1. Cr3V (Fm-3m, no. 225): WC density of states within about 0.2 eV of the Fermi level 0.547 states/eV per atom, mean Fermi velocity 5.156 10⁵ m/s
2. Ba4CaTe5 (R-3m, no. 166): LDA (remark: doubtful: it includes the strain energy of another functional's geometry) energy of formation -1.82 eV/atom
3. wurtzite AlN (P63mc), +1% uniaxial strain along [0001], other dimensions held: PBEsol+D3(BJ) energy relative to the unstrained cell 0.942 meV/atom, uniaxial stress, positive in tension 3.582 GPa
4. AlPt (P4/mmm): PBEsol volume 14.3 Å³/atom
5. HfTaNi4Si4 (Cmmm), at 20 GPa: HSE06 lowest optical phonon at the zone centre (negative if imaginary) 114.2 cm⁻¹
6. GeSb2SeTe3 (R3m, no. 160): rVV10 (remark: without LO-TO splitting) top optical phonon 173 cm-1
7. RbYF4 (P4/mmm): PBEsol energy of formation -3.70 eV/atom
8. strontium aluminum niobate (I4/m, no. 87), uniaxial strain ε = -2.4% along [110]: PBEsol static permittivity 25.6; vs measured: unstrained Sr2AlNbO6 (Fm-3m): static permittivity 18.7 (polycrystal, 90 K, capacitance bridge)
9. S2Sb (C2/m, no. 12): HSE06+D3(BJ) calculated smallest direct gap 1.822 eV
10. As2In3N (P3m1, no. 156), uniaxial strain ε = +1.5% along [0001]: WC density of states within about 0.2 eV of the Fermi level 0.144 states/eV per atom
11. BiMgO3 (R-3, no. 148), +2% (10-10) biaxial strain: HSE06 (remark: without LO-TO splitting) top optical phonon 595 cm-1
12. Cd3MgSe4 (P-43m, no. 215): r2SCAN calculated band gap 1.56 eV
13. SSnTe7Zr3 (P3m1, no. 156), -1.2% (0001) biaxial strain: MS2 density of states within about 0.4 eV of the Fermi level 0.317 states/eV per atom
14. CdHfIn2O6 (R3, no. 146): DD-r²SCANH calculated smallest direct gap 4.611 eV
15. SrCdSi (I-4m2): rev-vdW-DF2 volume 26.7 Å³/atom
16. c-boron nitride, uniaxial strain ε = -1% along [001]: r²SCAN+D3(BJ) volume 5.8 Å³/atom; vs measured: unstrained BN (F-43m): volume 5.91 Å³/atom (diffraction)
17. In2NbO8Ta (P2, no. 3): LDA energy of formation -2.69 eV/atom
18. Sb2Sn2Te5 (Cm, no. 8): BEEF-vdW volume 36.0 Å³/atom
19. InNbTa2 (P4/mmm, no. 123): MACE-MPA-0 (machine-learned potential) shear modulus (Hill average) 58.57 GPa, Young's modulus (Hill average) 156.8 GPa, elastic constant C11 207.6 GPa, elastic constant C12 133.6 GPa, elastic constant C13 134.9 GPa, elastic constant C33 239.4 GPa
20. CdZn4SSe4 (I-4m2): r²SCAN+rVV10 energy of formation -0.83 eV/atom
21. Ag2CuRu (I-4m2, no. 119): r2SCAN energy of formation 0.50 eV/atom
22. BaSr2Ca3Mg6 (C2/m): HSE06 energy of formation -0.04 eV/atom
23. Li2NaO6V3 (Cm, no. 8), lattice parameters set to NaLi2Nb3O6 values: r2SCAN (remark: without LO-TO splitting) top optical phonon 641 cm-1
24. hafnium triselenide (P21/m, no. 11): HSE06+D3(BJ) (remark: without LO-TO splitting) top optical phonon 300 cm-1; vs measured: highest zone-centre phonon 296 cm⁻¹ (type B, Ag diatomic stretching mode, Raman scattering)
25. Li4N2Zn (R-3m, no. 166): PBEsol (remark: without LO-TO splitting) top optical phonon 710 cm-1
26. Cd2Co4InMn (Pmmm, no. 47): PBEsol density of states within about 0.2 eV of the Fermi level 1.148 states/eV per atom, spin polarisation near the Fermi level -35.33 %, shear modulus (Hill average) 50.74 GPa, Young's modulus (Hill average) 136.0 GPa, largest spin moment on one atom 2.840 μB, Poisson's ratio (Hill average) 0.340
27. AlMgRhTi (F-43m, no. 216): HSE06 calculated band gap 1.12 eV
28. Ga3NO3 (R-3m): PBEsol lowest optical phonon at the zone centre (negative if imaginary) 79.24 cm⁻¹, mean lattice thermal conductivity at 300 K 16.30 W/(m K), lattice thermal conductivity across the c axis at 300 K 15.86 W/(m K), lattice thermal conductivity along the c axis at 300 K 17.19 W/(m K), mean lattice thermal conductivity at 300 K with a single isotope of each element 16.46 W/(m K)
29. Ag2CsRb3Te4Tl2 (Pm, no. 6): HSE06 calculated band gap 1.90 eV
30. GeSi7 (R3, no. 146): PET-OMat-S (machine-learned potential) volume 18.8 Å³/atom
31. NiSbSc2 (Amm2, no. 38), lattice parameters set to Sc2NiAs values: HSE06 lowest optical phonon at the zone centre (negative if imaginary) 115.7 cm⁻¹
32. AlAs4In4P (Imm2, no. 44): HSE06 calculated smallest direct gap 0.871 eV, hole mass (harmonic mean over directions) 0.134 m_e